| crystal | symmetry | case | method | result | experiment |
|---|---|---|---|---|---|
| thorium ditelluride | R-3m, rhombohedral | - | r²SCAN+rVV10 | volume 41 Å³ per atom | - |
| BiRbSe2 | R-3m, rhombohedral | - | r²SCAN+rVV10 | formation energy -0.9 eV per atom | - |
| Si2H5O2Cl | P1, triclinic | - | r²SCAN+D4 | formation energy -1.0 eV per atom | - |
| SnBiRb4I3 | R3m, rhombohedral | - | r²SCAN+rVV10 | volume 45 Å³ per atom | - |
| RbClO4 | P42/nmc | - | r²SCAN | formation energy -0.7 eV per atom | RbClO4 (Pnma): formation enthalpy = -103.87 kcal/mol (298 K) |
| NiAs-type aluminum monophosphide | P6_3/mmc, hexagonal | - | r²SCAN | theoretical band gap 0.0 eV | AlP (F-43m): band gap = 2.45 eV (300 K, indirect) |
| NiHo2BaO5 | Immm, orthorhombic | - | PBE | shear modulus 68 GPa; Young's modulus 175 GPa | - |
| K2Ag2IrO4 | C2/m | - | r²SCAN | largest atomic moment 1.12 μB; magnetisation 0.00 T; lead of parallel spins over the best other order -48 meV per magnetic atom | - |
| full-Heusler MnNi2Sb | - | - | r²SCAN | formation energy -0.2 eV per atom | - |
| BaRh2Ga2 | I4/mmm | - | r²SCAN | formation energy -0.7 eV per atom | - |
| rock-salt yttrium monoantimonide | - | spin-unpolarized | PBE | volume 30 Å³ per atom | YSb (Fm-3m): volume = 29.28 Å³/atom (diffraction) |
| C15 Co2Zr | - | spin-unpolarized | PBE | bulk modulus 189 GPa | Co2Zr (Fd-3m): bulk modulus = 153 GPa |
| GaRh2Fe7 | P4/mmm, tetragonal | - | r²SCAN | largest atomic moment 3.15 μB; magnetisation 1.90 T; size of the spin polarisation at Fermi level 50 %; lead of parallel spins over the best other order 14 meV per magnetic atom | - |
| Ge2H6BrCl | Pmc21 | - | HSE06 | theoretical least direct gap 5.57 eV | - |
| Ba3IBr2F3 | P4/nmm, tetragonal | - | r²SCAN | density 5.18 g/cm³; energy above competing phases 2 meV/atom; cohesive energy 4.77 eV/atom | - |
| SnCu2Tl2S4 | Ibam, orthorhombic | compare: mixture | PBE | volume in PBE 23.78 Å³ per atom; formation energy in PBE -0.318 eV per atom | volume = 22.58 Å³/atom (175 K, diffraction) |
| CuAu-type IrNb | - | - | r²SCAN | bulk modulus 276 GPa | bulk modulus = 301 GPa (CuAu type) |
| Ti3In2TeO12 | C2, monoclinic | - | r²SCAN | volume 11 Å³ per atom | - |
| Na2MnAsCl | P4/nmm | - | PBE | density 3.24 g/cm³; energy above competing phases 17 meV/atom; cohesive energy 3.06 eV/atom | - |
| AuAgBa2As2 | P-3m1, trigonal | - | HSE06 | net magnetic moment 0.0 μB per atom | - |
| SrPt2Si | Cmcm | - | PBE | density 10.06 g/cm³; cohesive energy 5.15 eV/atom; states at Fermi level 0.43 per eV per atom | - |
| Cu2La4O4Se3 | R-3m, rhombohedral | - | HSE06 | theoretical band gap 2.2 eV | - |
| ordered MnBr0.5Cl1.5 | P2_1, monoclinic | - | r²SCAN+U | largest atomic moment 4.48 μB; magnetisation 0.00 T; lead of parallel spins over the best other order -27 meV per magnetic atom | - |
| rutile nickelous fluoride | P4_2/mnm, tetragonal | - | r²SCAN | net magnetic moment 0.0 μB per atom | - |